Calculated properties

r2SCAN+D3(BJ)-ATM predicts that a (11-20)-oriented surface of A-type Y2O3 (9.2 Å film) has an ionization potential of 4.34 eV.
PBE+D3(BJ) gives Hf2Se3S (P-3m1) a formation energy of -1.42 eV/atom.
DFT (PBE) predicts that a (010)-oriented surface of As1 Nb1 P1 Ta1 (No. 44) (3.4 Å film) has a mean distance to the nearest neighbour of 2.458 Å, a distance between the film's outermost nuclei of 4.782 Å and a shortest distance between two atoms of 2.417 Å.
rVV10 gives a freestanding sheet of Cu1 O2 Sn1 (No. 8) (1 layer) a density of states at the Fermi level of 0.273 states/eV per atom.
DFT-LDA gives Ge2 Si5 (No. 160) a theoretical widest gap near the Fermi level of 0.433 eV and a theoretical gap between filled and empty levels of 0.433 eV.
DFT (PBE) predicts that a (11-20)-oriented surface of C2 Na2 Pd1 (No. 164) (8.9 Å film) has an electron affinity of 3.02 eV.
DFT (PBEsol) gives ZrTiO4 (I41md) an electron effective mass of 1.12 m_e.
r2SCAN+D3(BJ) predicts that a freestanding sheet of hexagonal GaTe (3 layers) has a theoretical smallest direct gap of 1.493 eV. In experiments on GaTe (P63/mmc), the smallest direct gap is 1.45 eV (film, optical transmission).
DFT (PBEsol) gives a (11-20)-oriented surface of N2 Sn1 Zn1 (No. 187) (7.3 Å film) a work function of 4.50 eV. In the lab, N2 Sn1 Zn1 (Pna21) shows a work function of 4.04 eV (film, (001) face, UPS).
LAK gives a (010)-oriented surface of Hf1 O4 Zr1 (No. 59) (3.6 Å film) (remark: doubtful: it includes the strain energy of another functional's geometry) a surface energy of 1.11 J/m2.
SevenNet-l3i5 (machine-learned potential) predicts that O substituting for C in HfNb2CN2 (P-3m1) (1 in 4) has a substitution energy of -1.46 eV.
r2SCAN meta-GGA predicts that Al2 Ca1 Si2 (No. 164) has a density of states within about 0.2 eV of the Fermi level of 0.091 states/eV per atom.
PET-MAD-S 1.6+D3(BJ) (machine-learned potential) predicts that Cu1 Na1 O2 (No. 12) has a volume of 11.1 Å³/atom. Experimentally, Cu1 Na1 O2 (C2/m) has a volume of 11.44 Å³/atom (diffraction).
rVV10 predicts that a neutral Sn vacancy in SnGe3S2Se2 (Pm) (32-atom cell, from the pure elements) has a formation energy of 2.09 eV.
DFT-LDA predicts that Cu3 Ir1 (No. 221) has a theoretical band gap of 0.00 eV.
WC gives v_Zn^× in ZnGa2O4 spinel (28-atom cell) a net spin moment of the cell of 2 μB and a largest spin moment on one atom of 0.475 μB.
r2SCAN+D3(BJ) predicts that P_Se (site 1 of 2) in Ga4 S1 Se2 Te1 (No. 156) (1 in 8) has a substitution energy of 1.49 eV.
TPSS gives O8 Pt1 Ru3 (No. 65) (remark: doubtful: the average over energy may be far from the value at the Fermi level itself, and can even change the other way) a density of states within about 0.4 eV of the Fermi level of 0.505 states/eV per atom.
DFT (PBEsol) gives a thin (110)-oriented layer of O1 Zn1 (about 9 Å thick, with Ni for the outermost Zn) a magnetic moment of 0.33 μB/atom.
DFT (PBEsol) predicts that the (010) surface of PtPd3Ni2Si3 (Amm2) (10.6 Å film) has a work function of 4.78 eV.
PET-OMat-S+D3(BJ) (machine-learned potential) gives Bi_Se in Mo2 S2 Se1 Te1 (No. 156) (1 in 4) a substitution energy of 1.73 eV.
DFT (PBEsol) gives the (11-20) surface of MnHgSeTe (P3m1) (6.6 Å film) (remark: not the ground state) a mean distance to the nearest neighbour of 2.539 Å, a distance between the film's outermost nuclei of 4.764 Å and a shortest distance between two atoms of 2.422 Å.
DFT (PBEsol) predicts that Au2 Ge1 Sc2 Sn1 (No. 115) has an elastic Debye temperature of 278.4 K.
r2SCAN meta-GGA gives v_O^× in a sheet of O1 Sn1 (36-atom cell) a theoretical widest gap near the Fermi level of 1.571 eV and a theoretical gap between filled and empty levels of 1.571 eV.
PBE+D3(BJ) gives Ge3 N8 Si3 (No. 159) (remark: doubtful: it includes the strain energy of another functional's geometry) a formation energy of -0.61 eV/atom.
DFT (PBE) predicts that the (100) surface of FeCoPd (I4mm) (5.8 Å film) has a mean distance to the nearest neighbour of 2.445 Å, a distance between the film's outermost nuclei of 4.149 Å and a shortest distance between two atoms of 2.341 Å.
WC predicts that Al3 As3 Ga2 In1 P3 (No. 1) has a theoretical band gap of 0.99 eV.
revPBE gives a freestanding sheet of Ge2 S1 Se1 (No. 11) (4 layers) an electron affinity of 3.41 eV.
DFT (PBEsol) gives a neutral Si-on-Co antisite in CoNiSi4 (P4/mmm) (under -1% of biaxial strain in the (001) plane, 24-atom cell) a mean outward shift of the defect site's first shell of neighbours of 0.115 Å and a largest shift of a host atom of 0.115 Å.
PET-OMAD-S (machine-learned potential) gives a neutral V-on-Mo antisite in VMoN2 (P-3m1) (36-atom cell, from the pure elements) a formation energy of -1.21 eV.
DFT (PBE) predicts that TiHfCN (P4/mmm) (under +0.5% of biaxial strain in the (001) plane (on the ordered crystal's own axes)) has a lattice constant a of 3.153 Å and a lattice constant c of 4.494 Å.
r2SCANh predicts that Ga1 In1 O4 Zn1 (No. 160) has a theoretical widest gap near the Fermi level of 2.793 eV and a theoretical gap between filled and empty levels of 2.793 eV. When Ga1 In1 O4 Zn1 (phase not stated) is measured, the band gap is 3.4 eV.